- Co2WB4 [Immm]: HSE06 calculated VBM–CBM gap 0.00 eV
- InAuHf [F-43m]: PBEsol (remark: without LO-TO splitting) highest Γ-point phonon frequency 163 1/cm
- Ge2BiSbSe5 [Cm], +1% uniaxial strain along [100]: r2SCAN (remark: without LO-TO splitting) highest Γ-point phonon frequency 208 1/cm
- Mg2Zn2S3Te [Amm2], -2.4% uniaxial strain along [010]: PBE0+SOC cell volume per atom 23.3 Å^3/atom
- Ba3SrHf2Se6S2 [C2]: LDA (remark: doubtful: it includes the strain energy of another functional's geometry) E_mix (ref. Ba3SrHf2S8 and Ba3SrHf2Se8, both C2) -19.53 meV/atom
- W5Mo2 [R-3m], in the Ta2W5 lattice: r2SCAN lowest zone-centre optic mode frequency (negative when imaginary) 138.0 1/cm
- ThNa2K2S4 [C2/m]: SevenNet-l3i5 (machine-learned potential) cell volume per atom 30.5 Å^3/atom
- LiAg2Al3Te6 [P31m]: HSE06 highest zone-center phonon frequency of the computed cell 327.2 1/cm, E_mix (ref. AgAlTe2 and LiAlTe2, both P3m1) -1.386 meV/atom
- BaMn2Sb2 [I4/mmm]: PBEsol+SOC (remark: not the ground state) near-Fermi-level density of states (DOS, window half-width ≈ 0.2 eV) 0.877 states/eV per atom, largest on-site spin moment 3.373 μB, magnitude of the largest atomic orbital magnetic moment 0.050 μB [experiment: ordered moment = 3.83 μB (tetragonal ThCr2Si2-type, single crystal, for Mn, 6 K, single-crystal neutron diffraction)]
- Cd7S4TeSe2 [Cm]: PBEsol cell volume per atom 26.8 Å^3/atom
- RhAlMo2 [I4/mmm]: r2SCAN in-plane ρλ product 7.736 10⁻¹⁶ Ω m², ρ × λ parallel to the c axis 10.26 10⁻¹⁶ Ω m²
- CoPSe [Pmn21]: PBEsol near-Fermi-level density of states (DOS, window half-width ≈ 0.2 eV) 0.091 states/eV per atom, Voigt–Reuss–Hill shear modulus 106.6 GPa, E_VRH 260.8 GPa, Hill-averaged Poisson ratio 0.223, longitudinal sound velocity vl (polycrystalline) 6.798 km s⁻¹, vt (polycrystal) 4.057 km s⁻¹
- δ-Pd2Al3 [P-3m1], -1% biaxial strain in the (11-20) plane: r2SCAN (remark: without LO-TO splitting) highest Γ-point phonon frequency 352 1/cm
- GaInNAs [Pmn21]: PBEsol formation enthalpy -0.14 eV per atom
- fluorite-type CoSi2 [Fm-3m]: r2SCAN formation enthalpy -0.41 eV per atom [experiment: formation enthalpy = -24.6 kcal/mol (298 K)]
- Cu2CaGe2 [I4/mmm]: TM formation enthalpy -0.40 eV per atom
- WNbTe4 [Amm2]: PBEsol+DMFT max. long-lived d moment (PM state) 0.303 μB, maximum instantaneous local moment of a d shell 1.755 μB, m*/m_band 1.173
- ScYLa2O6 [P-6m2]: PBEsol formation enthalpy -3.26 eV per atom
- Cd3Zn2Se2Te3 [R3m], -1.5% biaxial strain in the (0001) plane: PBEsol (remark: without LO-TO splitting) highest Γ-point phonon frequency 221 1/cm
- LuSi [Cmcm]: r2SCAN lowest zone-centre optic mode frequency (negative when imaginary) 111.7 1/cm
- Bi2S2Se [R-3m]: rVV10 elastic modulus C13 23.86 GPa, elastic modulus C33 42.79 GPa, elastic modulus C44 22.82 GPa, Hill-averaged Poisson ratio 0.260
- RuLaSrBaO6 [R3], uniaxial ε_[11-20] = +3%, ε⊥ = 0: SCAN0 (remark: not the ground state) largest on-site spin moment 2.252 μB
- CuV5 [Cmmm]: PBEsol (remark: without LO-TO splitting) highest Γ-point phonon frequency 280 1/cm
- Zr2SnSe5Te [Cm]: HSE06+D3(BJ) calculated VBM–CBM gap 0.45 eV